compound & space group & case & method & remark & result & lab value \\
\hline
trigonal PbSiGe$_{2}$ & P3m1, No. 156 & (11$\bar{2}$0) plane strained biaxially by -3% & GGA-PBE & - & density of states within about 0.2 eV of the Fermi level 0.168 states/eV per atom; energy relative to the unstrained cell 14.88 meV/atom; mean in-plane stress, positive in tension -3.008 GPa & - \\
trigonal VTiBa$_{2}$S$_{6}$ & P$\bar{3}$m1, No. 164 & - & LDA & doubtful & density of states within about 0.2 eV of the Fermi level 0.335 states/eV per atom; largest spin moment on one atom 0.064 μB; spin polarisation near the Fermi level 26.11 % & - \\
InS & P63/mmc & - & PET-OMat-S (machine-learned potential) & - & volume 23.5 Å³/atom & InS (Pnnm): volume = 23.29 Å³/atom (diffraction) \\
cubic WHfEuAgO$_{6}$ & F$\bar{4}$3m, No. 216 & - & SevenNet-0 (machine-learned potential) & - & volume 13.4 Å³/atom & - \\
orthorhombic ordered Ge$_{0.5}$Si$_{0.5}$O$_{2}$ & Cmmm, No. 65 & (001)-plane biaxial strain: +3%, cell clamped out of plane & LDA & - & energy relative to the unstrained cell 24.84 meV/atom; mean in-plane stress, positive in tension 14.34 GPa & - \\
orthorhombic Zr$_{2}$PbBaO$_{6}$ & Pmm2, No. 25 & - & LDA & - & mean electron mass 0.67 m_e & - \\
Sn2GeSi & Pm & -3% uniaxial strain along [001], other dimensions held & GGA-PBE & - & calculated band gap 0.00 eV & - \\
tetragonal PdCo$_{4}$Fe$_{5}$ & P4/mmm, No. 123 & (001) plane strained biaxially by -2% & CHGNet 0.3.0 (machine-learned potential) & - & energy relative to the unstrained cell 1.220 meV/atom; mean in-plane stress, positive in tension -0.978 GPa & - \\